TaAg3S4 (P-43m)
functional: DFT-r2SCAN
shear modulus: 11 GPa
Young's modulus: 28 GPa

Sc24BaS25 (I4/m)
functional: DFT-r2SCAN
shear modulus: 56 GPa
Young's modulus: 141 GPa

ZrPr2S5 (Pnma)
functional: r2SCAN+rVV10
shear modulus: 43 GPa
Young's modulus: 111 GPa

inverse spinel nickel aluminate (P4122)
functional: r2SCAN+U
shear modulus: 121 GPa
Young's modulus: 308 GPa

AlTl2Cl9 (C2221)
functional: DFT-r2SCAN
shear modulus: 2 GPa
Young's modulus: 6 GPa

α-cerium
functional: DFT-r2SCAN
shear modulus: 43 GPa
Young's modulus: 96 GPa
experiment: shear modulus = 11.2 GPa (at room temperature, by ultrasonic pulse overlap, on a polycrystal); Ce (fcc, Fm-3m): Young's modulus = 30 GPa

Hf15Sc13N29 (P1)
functional: r2SCAN+rVV10
shear modulus: 185 GPa
Young's modulus: 445 GPa

FeTa2O6 (iron(II) tantalate) (P42/mnm)
functional: r2SCAN+rVV10
shear modulus: 87 GPa
Young's modulus: 229 GPa

Au2W2Ta3 (I4/mmm)
functional: DFT-r2SCAN
shear modulus: 72 GPa
Young's modulus: 196 GPa

Ni6GeP2 (P-62c)
functional: DFT (LDA)
shear modulus: 53 GPa
Young's modulus: 147 GPa

SnW4Ta3CsSb2 (C2/m)
functional: r2SCAN+rVV10
shear modulus: 35 GPa
Young's modulus: 91 GPa

InPt2Sr2 (C2/c)
functional: r2SCAN+rVV10
shear modulus: 31 GPa
Young's modulus: 82 GPa